Computed values

Experimentally, LiInO2 (tetragonal, I41/amd) at ambient pressure has a band gap of 4.0 eV (powder, UV-vis diffuse reflectance). At the DFT-PBEsol level, LiInO2 (P-6m2) (at 4 GPa, started as P-6m2) shows a calculated energy gap of 0.54 eV. According to DFT-PBEsol, cubic In4SbAs3 (P-43m, No. 215) (under biaxial strain of +2% in the (001) plane) has a min. optical phonon freq. at Γ (imag. as negative) of 45.37 cm⁻¹. At the DFT (r2SCAN) level, monoclinic CaCu3V4O12 (C2/m, No. 12) shows a magnetization M of 0.03 μB/atom. At the SCAN level, tetragonal Ti2HfC3 (I4/mmm, No. 139) (remark: doubtful: it includes the strain energy of another functional's geometry) shows a ΔHf of -1.01 eV per atom. According to PET-MAD-S 1.6 (machine-learned potential), rhombohedral Ti3HfCAs3 (R3m, No. 160) has an incompressibility of 145 GPa. According to PBE+U, orthorhombic GdCo6Ge6 (Cmcm, No. 63) has a volume of 13.7 A^3/atom. According to PBE+D3(BJ), W4Se7Te (P3m1) has a unit cell dimension a of 3.307 Å, a lattice constant c of 25.82 Å, a density of 9.614 g/cc, an average nearest-neighbor distance of 2.553 Å, a shortest Se–neighbor distance in the first coordination shell of 2.533 Å and a maximum distance from Se to its first-shell neighbors of 2.541 Å. According to DFT-PBE, trigonal InBNP (P3m1, No. 156) (remark: without LO-TO splitting) has an ω_max(Γ) of 905 cm⁻¹. At the DFT-PBE level, cubic Fe12Ni11C6 (Fm-3m, No. 225) shows a ΔHf of 0.11 eV per atom. According to DFT (r2SCAN), monoclinic Sn2FeWO6 (C2/m, No. 12) has a magnetization M of 0.00 μB/atom. According to DFT-PBEsol, tetragonal Mn2PtPd5 (P4/mmm, No. 123) has a magnetization M of 1.06 μB/atom. According to PBE+D4, trigonal In4TeSe2S (P3m1, No. 156) (remark: without LO-TO splitting) has an ω_max(Γ) of 248 cm⁻¹.